PBEsol run on Na2MnCoAs2 (space group P-4m2), +1.6% biaxial strain in (110), no Poisson relaxation (remark: doubtful) finished: average nearest-neighbor distance = 2.576 angstrom, shortest Mn nearest-neighbour distance = 2.382 angstrom, maximum first-shell Mn–neighbour separation r_max = 2.382 angstrom
PBE run on ScTaO4 (space group Cmc21) finished: theoretical energy band gap = 3.5 eV
PBEsol run on L12 Ni3Si finished: ρ_calc = 8.178 g/cc, average nearest-neighbor distance = 2.447 angstrom, cell length a = 3.461 angstrom, mean Si-site bond distance (CN = 12) = 2.447 angstrom [observed: density = 7.9 g/cm³ (cubic), a = 3.507 Å (Cu3Au type)]
PBE run on Rb4SnO4 (space group P-1) finished: V/N = 24 Å³/atom [observed: volume = 22.45 Å³/atom (293 K, diffraction)]
PBEsol run on Pt3PdGe2Si2 (space group Pm), +3% biaxial strain in (001), no Poisson relaxation finished: mean density of states in a window of roughly ±0.2 eV centred on EF = 0.258 states/eV per atom, E(ε) − E(0) = 28.11 meV per atom, mean biaxial stress (tension positive) = 9.559 GPa
PBE run on B3PAsSb (space group P3m1) finished: theoretical smallest valence-to-conduction band gap at the same k-point = 1.448 eV
r²SCAN+rVV10 run on InScZnO4 (space group R3m) (remark: doubtful: it includes the strain energy of another functional's geometry) finished: enthalpy of formation = -2.5 eV per atom
rev-vdW-DF2 run on PbSi3C (space group C2/m), at 4 GPa finished: mean density of states in a window of roughly ±0.2 eV centred on EF = 0.214 states/eV per atom
PBEsol run on C (space group Fd-3m) finished: shear modulus (VRH average) = 527.5 GPa, Hill Young's modulus EH = 1139 GPa, C11 = 1071 GPa, C12 = 141.2 GPa, C44 = 573.9 GPa [observed: shear modulus = 535 GPa (diamond), Young's modulus = 1143 GPa (diamond, polycrystal, 300 K, CVD diamond), C11 = 1076 GPa (diamond, 300 K), C12 = 125 GPa (diamond, single crystal, 298 K, adiabatic), C44 = 575.8 GPa (diamond, single crystal, 298 K)]
LDA run on ordered MoS0.5SeTe0.5 (space group P3m1) finished: theoretical smallest valence-to-conduction band gap at the same k-point = 1.344 eV
LDA run on MoP (space group P63/mmc), at 10 GPa finished: mean density of states in a window of roughly ±0.4 eV centred on EF = 0.395 states/eV per atom
r²SCAN+rVV10 run on SnWO5 (space group Pmn21) (remark: doubtful: it includes the strain energy of another functional's geometry) finished: enthalpy of formation = -2.0 eV per atom
AM05 run on diamond cubic Sn finished: Poisson's ratio νH in the Hill approximation = 0.262, estimated Vickers hardness (empirical correlation) = 3.448 GPa, speed of sound (longitudinal, polycrystalline) = 3.577 km/s, polycrystalline transverse sound velocity = 2.030 km/s, Debye temperature ΘD from the average sound velocity = 204.3 K [observed: Debye temperature = 210 K (gray); Sn (I41/amd): longitudinal speed of sound = 3.32 km/s (293 K, isotropic solid), transverse speed of sound = 1670 m/s (298 K, rolled); Sn (beta (white tin), I41/amd): Poisson's ratio = 0.33; Sn (body-centred tetragonal, I41/amd): Vickers hardness = 5.2 kgf/mm²]
PBEsol run on ordered CoSi0.25Ge0.75 (space group R3), +2% (0001) biaxial strain finished: E(ε) − E(0) = 10.53 meV per atom, mean biaxial stress (tension positive) = 7.064 GPa
r2SCAN run on CdHg2ZnTe4 (space group Pmm2) finished: hole conductivity effective mass (directional harmonic mean) = 0.090 m0
LDA run on As4S3Te3 (space group C2/m) (remark: doubtful: it includes the strain energy of another functional's geometry) finished: enthalpy of formation = -0.1 eV per atom
PBEsol run on As3Sb (space group Pm), -1.6% [001] uniaxial strain finished: V/N = 23 Å³/atom
LDA run on ordered Ta0.4Nb0.6N (space group R-3m) finished: mean density of states in a window of roughly ±0.2 eV centred on EF = 0.458 states/eV per atom
r2SCAN run on ordered Ta0.2Nb0.8N (space group P-6m2) (remark: doubtful) finished: mean density of states in a window of roughly ±0.2 eV centred on EF = 0.064 states/eV per atom
PBE run on Cs2AuO4 (space group I4/mmm) finished: mean density of states in a window of roughly ±0.2 eV centred on EF = 1.741 states/eV per atom
PBEsol run on NbP (space group P63/mmc), initial structure: wurtzite (remark: doubtful) finished: average electron speed at the Fermi level = 4.314 10⁵ m/s
PBEsol run on ordered W0.5Mo0.5 (space group Cmmm) finished: enthalpy of formation = 0.0 eV per atom
PET-MAD-S 1.6 (machine-learned potential) run on Ge2Si (space group C2/m), +0.5% (001) biaxial strain finished: V/N = 22 Å³/atom
PBEsol run on Pt4CoAl3 (space group P3m1), constrained to the Rh4CoAl3 lattice finished: net magnetization = 0.1 μB per atom